Simulation summary

We ran rSCAN on AgNiIn₂ (P3m1) (under an applied pressure of 16 GPa) (remark: doubtful: the k-mesh, or the interpolation on it, may be too coarse) and found that its N(E) within ~0.2 eV of EF is 0.417 states/eV per atom and its ⟨vF⟩ is 6.682 10⁵ m/s. When B6As5Sb (Cm) (-2% biaxial strain in the (001) plane) is calculated with SCAN+rVV10, the hole effective mass (harmonic mean over directions) is 0.231 mₑ. We ran PET-MAD-S 1.6 (machine-learned potential) on Ta₅Ga₃ (I4/mcm) ((110) plane strained biaxially by -0.8%) and found that its E_strain is 2.142 meV atom⁻¹ and its half-trace of the in-plane stress tensor (compression negative) is -2.618 GPa. When Gd2S3-type Y₂O₃ (under an applied pressure of 2.5 GPa) is calculated with CHGNet 0.3.0 (machine-learned potential), the volume per atom is 13 A^3/atom. Experiment gives Y2O3 (Ia-3) at ambient pressure a volume of 14.91 Å³/atom (diffraction).